Calculated properties

According to DFT-PBEsol, Zr35Al12N25 (C2/m) has an average volume per atom of 14 Å³/atom. According to DFT-r2SCAN, AlInO3 (R-3) has an average volume per atom of 10 Å³/atom. At the r2SCAN+rVV10 level, SrTeSe3 (Pnma) shows an average volume per atom of 27 Å³/atom. According to DFT-r2SCAN, VNi (I41/amd) has an average volume per atom of 12 Å³/atom. According to DFT-r2SCAN, Ni3Ga3Ge4 (Im-3m) has an average volume per atom of 15 Å³/atom. According to DFT-HSE06, Cu5RhCa6As6 (P-62m) has an average volume per atom of 20 Å³/atom. According to r2SCAN+rVV10, PdAg2K2Te3 (P4/nmm) has an average volume per atom of 28 Å³/atom. According to DFT-HSE06, Al12Ba7O25 (R3m) has an average volume per atom of 19 Å³/atom. According to r2SCAN+rVV10, MoN2 (P63/mmc) has an average volume per atom of 9 Å³/atom. At the DFT-r2SCAN level, Mn3B (Cmcm) shows an average volume per atom of 11 Å³/atom. At the r2SCAN+rVV10 level, TaNb5O8(PO4)4F2 (P21/c) shows an average volume per atom of 14 Å³/atom. According to DFT-r2SCAN, AlLa2N3 (C2/c) has an average volume per atom of 15 Å³/atom. According to DFT-PBEsol, AlZn2Ni4Ge (P4/mmm) has an average volume per atom of 12 Å³/atom. At the DFT-r2SCAN level, BiPt2Nd2Pr3 (I-42m) shows an average volume per atom of 29 Å³/atom. At the DFT-r2SCAN level, Ni16V3Ti3Si7 (Fmm2) shows an average volume per atom of 12 Å³/atom. According to r2SCAN+rVV10, PbBi2S4 (Pnma) has an average volume per atom of 25 Å³/atom. Measurements on PbBi2S4 (Pnma) find a volume of 25.19 Å³/atom (diffraction). According to DFT-r2SCAN, Ga3Cu12Ni (Im-3m) has an average volume per atom of 12 Å³/atom. According to DFT-HSE06, Pb2HfO6 (Pbcn) has an average volume per atom of 13 Å³/atom. At the DFT-r2SCAN level, Pt3MnNa2 (R-3m) shows an average volume per atom of 18 Å³/atom. At the r2SCAN+rVV10 level, Al7Ga6MoSb6As7Cl (R3) shows an average volume per atom of 26 Å³/atom. At the DFT-r2SCAN level, HfO2 (R-3) shows an average volume per atom of 12 Å³/atom. In experiments on HfO2 (P21/c), the volume is 11.53 Å³/atom (diffraction). At the DFT-r2SCAN level, Ga3ScN4 (Pmn21) shows an average volume per atom of 12 Å³/atom. According to r2SCAN+U, TcCeBa2O6 (Fm-3m) has an average volume per atom of 15 Å³/atom. At the DFT-r2SCAN level, ZnSrSi (I41md) shows an average volume per atom of 24 Å³/atom.